Calculated properties

- Ra2SiPo2S2 (space group P21/m): r2SCAN+rVV10 field gradient Vzz (Si) 1.26 ×10²¹ V/m², field gradient's asymmetry (Si) 0.43, field gradient Vzz (S) 10.3 ×10²¹ V/m², field gradient's asymmetry (S) 0.04, quadrupole coupling size (S) 17.3 MHz, highest NQR line (S) 8.63 MHz
- triclinic C7H20ClO2PSi2 (space group P-1, No. 2): r2SCAN+rVV10 shifted to the HSE06 gap onset of direct absorption at 1 per μm 7.21 eV, theoretical onset above band gap 0.08 eV, onset of direct absorption at 10 per μm 7.44 eV, direct absorption at 589 nm 0.00 per μm, efficiency of an ideal solar cell 0.5 μm thick by direct absorption 0.0 %
- orthorhombic BaMnSn2Se4 (space group Cmcm, No. 63): r2SCAN+rVV10 net magnetic moment 0.00 μB/atom
- tetragonal Y2Cu3Sn6 (space group I4mm, No. 107): r2SCAN mean Bader charge (Y) 1.65 e, mean Bader charge (Cu) -0.47 e, mean Bader charge (Sn) -0.31 e
- BaTiSi2O7 (space group C2): r2SCAN volume 12.5 Å³/atom; vs expt.: BaTiSi2O7 (P-1): volume 13.37 Å³/atom (295 K, diffraction)
- La2NiPt3As4 (space group P-4m2): r2SCAN states at the Fermi level 0.29 per eV per atom
- orthorhombic NiPdB (space group Fdd2, No. 43): r2SCAN reflectance (450 nm) 47 %, reflectance (550 nm) 50 %, reflectance (633 nm) 54 %, reflectance (650 nm) 55 %
- tetragonal Ta4NbCr (space group P4/mmm, No. 123): r2SCAN elastic constant (C11) 290 GPa, elastic constant (C12) 142 GPa, elastic constant (C13) 150 GPa, elastic constant (C33) 286 GPa, elastic constant (C44) 60.0 GPa, elastic constant (C66) 53.9 GPa
- monoclinic Ba2MgIn2P4 (space group C2/m, No. 12): HSE06 theoretical band gap 1.07 eV
- hexagonal Y2ZnIn3 (space group P63/mmc, No. 194): r2SCAN wavelength (dip in reflectance) 400 nm, reflectance (dip in reflectance) 50 %
- hexagonal Sc6NiAl2 (space group P-62m, No. 189): r2SCAN absorption of a small sphere in water (400 to 700 nm) 20 μm²/μm³, absorption of a small sphere in water (700 to 1350 nm) 6.3 μm²/μm³
- triclinic C12H14O5S (space group P-1, No. 2): r2SCAN+rVV10 energy above hull 373 meV/atom, cohesive energy 4.62 eV/atom, density 1.58 g/cm³